First-principles data

Formula & Symmetry & System & Theory & Remark & Result & measured \\
\hline
ZnAuSr & Imma & - & DFT (PBEsol) & - & bulk modulus B 63 GPa & - \\
NiScAs & F$\bar{4}$3m & - & SCAN & - & computed band-gap energy 0.6 eV & - \\
AlTlZnS$_{3}$Te & P1 & - & rVV10 & - & effective mass of electrons 0.18 m0 & - \\
NbBiPb$_{2}$O$_{6}$ & P4/mmm & - & WC & - & density of states N(E) averaged over approximately E$_{F}$ ± 0.2 eV 0.202 states/eV per atom & - \\
Na2Mg2SbP & P4mm & 1 + 1 superlattice & DFT (PBEsol) & doubtful & static dielectric constant ε$_{0}$ 19 & - \\
AlSc$_{2}$Rb$_{3}$Sb$_{3}$H$_{3}$ & R3 & - & DFT (r2SCAN) & - & E$_{f}$ -0.6 eV atom⁻¹ & - \\
Ga$_{3}$PAsSb & Imm2 & - & rSCAN & - & computed direct gap E$_{g}$,dir 0.630 eV & - \\
TaKO$_{3}$ & Pm$\bar{3}$m & uniaxial strain ∥ [110]: +1.5% & DFT (PBEsol) & without LO-TO splitting & highest Γ-point phonon frequency 533 cm-1 & unstrained TaKO3 (Pm-3m): highest zone-centre phonon = 546 cm⁻¹ (single crystal, 300 K, hyper-Raman scattering) \\
Ba2Zn4Al2SiGe & Amm2 & -2.25% uniaxial strain along [001], other dimensions held & r2SCAN+SOC & - & density of states N(E) averaged over approximately E$_{F}$ ± 0.2 eV 0.363 states/eV per atom; elastic strain energy 3.338 meV atom⁻¹; uniaxial stress σ (positive in tension) -2.326 GPa & - \\
HfTiRuN3 & I4mm & on the lattice of HfTiNbN3 & SG4 & - & density of states N(E) averaged over approximately E$_{F}$ ± 0.2 eV 0.404 states/eV per atom & - \\
MoTiCAs & P$\bar{6}$m2 & - & DFT (PBEsol) & - & lowest optical phonon frequency at Γ (imaginary shown as negative) 104.4 cm-1; basal-plane resistivity due to electron-phonon scattering at 300 K 49.22 μΩ cm; phonon-induced electrical resistivity in the c direction at 300 K 41.06 μΩ cm; λ$_{e}$-ph 0.609; electron mean free path at 300 K 3.698 nm & - \\
zircon-type VLuO$_{4}$ & I4$_{1}$/amd & under uniaxial strain of +2.4% in the [001] direction, other dimensions fixed & DFT (PBEsol) & - & elastic strain energy 6.742 meV atom⁻¹; uniaxial stress σ (positive in tension) 6.867 GPa & - \\
GaIn$_{2}$Sc$_{2}$N$_{5}$ & R$\bar{3}$m & - & MN12-SX & - & computed direct gap E$_{g}$,dir 2.384 eV & - \\
Cd$_{2}$MgBa$_{3}$O$_{6}$ & C2 & - & DFT (r2SCAN) & - & largest normal-mode wavenumber at the simulation cell's Brillouin-zone center 598.1 cm-1; mixing enthalpy with respect to P3121 BaMgO$_{2}$ and P3121 BaCdO$_{2}$ 0.963 meV atom⁻¹ & - \\
Pb$_{4}$Se$_{2}$STe & Cmmm & - & DFT (PBEsol) & without LO-TO splitting & highest Γ-point phonon frequency 168 cm-1 & - \\
Ag10PtAu & Fmmm & +3% biaxial strain in the (100) plane & EAM (force field) & - & elastic strain energy 13.66 meV atom⁻¹; average in-plane stress (σ$_{xx}$ + σ$_{yy}$)/2 (tensile > 0) 4.134 GPa & - \\
Si2SnGe & Cc & -1% uniaxial strain along [001] & SevenNet-0 (machine-learned potential) & - & lowest optical phonon frequency at Γ (imaginary shown as negative) 75.82 cm-1 & - \\
BeMgZn2Te4 & P-42m & - & DFT (r2SCAN) & - & computed band-gap energy 2.2 eV & - \\
Hf3S3Se2Te & P3m1 & - & rVV10 & - & lowest optical phonon frequency at Γ (imaginary shown as negative) 18.01 cm-1 & - \\
Al$_{2}$S$_{2}$Se & I4$_{1}$md & - & DFT (PBEsol) & - & elastic stiffness c33 49.62 GPa; elastic stiffness c44 21.13 GPa; largest normal-mode wavenumber at the simulation cell's Brillouin-zone center 498.7 cm-1; polycrystalline Poisson's ratio ν (Hill average) 0.225; polycrystalline longitudinal sound velocity 4.492 km/s; polycrystalline shear wave velocity 2.678 km/s & - \\
TaZr$_{3}$Si$_{4}$ & Pm & - & DFT (PBEsol) & - & Debye temperature (elastic) 491.7 K & - \\
Ag3Sn & Pmm2 & - & hybrid DFT (HSE06) & - & computed band-gap energy 0.0 eV & Ag3Sn (Pmmn): band gap = 0 eV (a metal, no gap) \\
K4HClBr2 & P2/m & - & DFT (PBEsol) & - & E$_{f}$ -1.5 eV atom⁻¹ & - \\
Sc2HfN & Immm & +1.2% biaxial strain in the (001) plane & PET-OMat-S (machine-learned potential) & without LO-TO splitting & highest Γ-point phonon frequency 484 cm-1 & - \\
BiAu$_{4}$In$_{4}$Sb$_{3}$ & P$\bar{4}$3m & - & AM05 & doubtful & density of states N(E) averaged over approximately E$_{F}$ ± 0.4 eV 0.535 states/eV per atom & - \\
BeZn3SeTe2S & Pmm2 & - & DFT (r2SCAN) & - & static dielectric constant ε$_{0}$ 10 & - \\
AuPdRhZr & Pmmm & uniaxial strain ∥ [010]: +0.8% & DFT (r2SCAN) & - & lowest optical phonon frequency at Γ (imaginary shown as negative) 113.8 cm-1 & - \\
NaInS2 & R3m & - & PET-OMat-S (machine-learned potential) & - & volume 22 A^3/atom & NaInS2 (R-3m): volume = 20.76 Å³/atom (diffraction) \\
Lu$_{3}$K$_{3}$Se$_{4}$S$_{2}$ & C2/m & - & DFT (PBEsol) & - & static dielectric constant ε$_{0}$ 13 & - \\
B20 RuSi & - & uniaxial strain ∥ [001]: +1.5% & DFT (PBEsol) & - & volume 13 A^3/atom & - \\
InNaRb$_{2}$I$_{4}$ & P2/m & - & hybrid DFT (HSE06) & - & computed band-gap energy 3.5 eV & - \\
RuTi$_{2}$Zr$_{2}$ & R$\bar{3}$m & - & hybrid DFT (HSE06) & - & volume 18 A^3/atom & - \\